Calculated properties

D022 VPt3 [I4/mmm], +2% biaxial strain in the (100) plane
functional: MACE-MPA-0 (machine-learned potential)
remark: without LO-TO splitting
ω_max(Γ): 161 1/cm

ZnCd3S4 [P-43m]
functional: HISS
computed VBM–CBM gap: 2.80 eV

PdInSb [Fmmm]
functional: DFT-PBEsol
computed VBM–CBM gap: 0.00 eV

ZrPt8 [I4/mmm]
functional: DFT (r2SCAN)
remark: without LO-TO splitting
ω_max(Γ): 206 1/cm

P4Se3O4 [Amm2]
functional: HSE03
remark: doubtful: it relaxed to a cell whose proportions differ from the given one's by over 8%
D(E) averaged from about 0.4 eV below to about 0.4 eV above EF: 0.203 states/eV per atom

HfPtSSe3 [P3m1]
functional: HSE06+D3(BJ)
computed VBM–CBM gap: 0.87 eV

CaMgIn [P4/nmm], at 4 GPa
functional: DFT (LDA)
volume per atom: 24.1 Å3/atom

In2AsSb [R-3m]
functional: DFT-PBEsol
remark: without LO-TO splitting
ω_max(Γ): 128 1/cm

YFeOSe2 [C2/m]
functional: DFT-PBEsol
volume per atom: 15.9 Å3/atom

V2MoRu [Fm-3m]
functional: DFT-PBEsol
K0: 265 GPa

ZrIr2Ga [P4/mmm]
functional: DFT-PBEsol
remark: doubtful
⟨vF⟩: 5.790 10⁵ m/s

PtPdNi2Si2 [P4mm]
functional: DFT (r2SCAN)
c-axis resistivity scaling figure of merit (ρ0λ): 35.16 10⁻¹⁶ Ω m²

Y2Ir3Ga [R-3m]
functional: DFT-PBEsol
E_f: -0.82 eV atom⁻¹

Hf4Ta4SiGe3 [Amm2]
functional: DFT-PBEsol
E_f: -0.64 eV atom⁻¹

MgCN2 [R-3m]
functional: RPA@r²SCAN
E_f: -0.67 eV atom⁻¹
expt.: formation enthalpy = -60.3 kcal/mol, or -0.654 eV/atom (298 K)

Cu5Al3 [Cmmm]
functional: LDA (VWN)
D(E) averaged from about 0.2 eV below to about 0.2 eV above EF: 0.228 states/eV per atom

Ca2InO3Cl [P4/nmm]
functional: hybrid DFT (HSE06)
computed lowest direct bandgap: 4.777 eV

CaHgO2 [R-3m], +3% uniaxial strain along [11-20]
functional: DD-r²SCANH
computed lowest direct bandgap: 5.264 eV

Zr2AsP [R3m]
functional: DFT-PBEsol
D(E) averaged from about 0.2 eV below to about 0.2 eV above EF: 0.187 states/eV per atom
⟨vF⟩: 3.466 10⁵ m/s
Hill shear modulus: 81.56 GPa
Young's modulus E in the Hill approximation: 204.4 GPa
single-crystal elastic constant C11: 217.5 GPa
single-crystal elastic constant C12: 80.14 GPa

CsRbInGaO4 [I-4]
functional: MGGAC
electron effective mass: 0.39 m_e

AuAlSe2O8 [C2/m]
functional: SevenNet-0 (machine-learned potential)
E_f: -0.99 eV atom⁻¹

Sc3BSn [Pm-3m]
functional: DFT (r2SCAN)
lattice parameter a: 4.653 Å
ρ: 4.357 g cm⁻³
mean nearest-neighbor separation: 2.519 Å
avg. distance from B to its 6 NNs: 2.327 Å
expt.: a = 4.571 Å (diffraction)

BeZn4Se3Te2 [Imm2]
functional: r²SCAN+D4
remark: doubtful: it includes the strain energy of another functional's geometry
E_f: -0.69 eV atom⁻¹

TaRu2Co [P4/mmm]
functional: DFT (r2SCAN)
E_f: -0.15 eV atom⁻¹

Al7N2P5 [R3m]
functional: hybrid DFT (HSE06)
computed lowest direct bandgap: 1.027 eV
harmonic mean of the directional hole effective masses: 0.458 m_e

MgO [Fm-3m], +3.6% biaxial strain in the (110) plane
functional: vdW-DF-cx
strain energy: 26.67 meV/atom
avg. in-plane stress (+ = tension): 11.64 GPa

TiSnS4 [I-4]
functional: DFT-PBEsol
E_f: -0.68 eV atom⁻¹

Rb2CaThSe4 [P2/m]
functional: PET-OMat-S (machine-learned potential)
E_f: -1.68 eV atom⁻¹

Cd2Zn6S5Se3 [P3m1]
functional: hybrid DFT (HSE06)
electron effective mass: 0.18 m_e

RhGaBr6 [C2]
functional: HSE06+D3
computed VBM–CBM gap: 3.04 eV

Ba2CuNiO4 [C2/m]
functional: DFT-PBEsol
frequency of the lowest Γ-point optical mode (negative values denote imaginary frequencies): 44.83 1/cm

Ti2W2CN [Imm2]
functional: r²SCAN+SOC
E_f: -0.59 eV atom⁻¹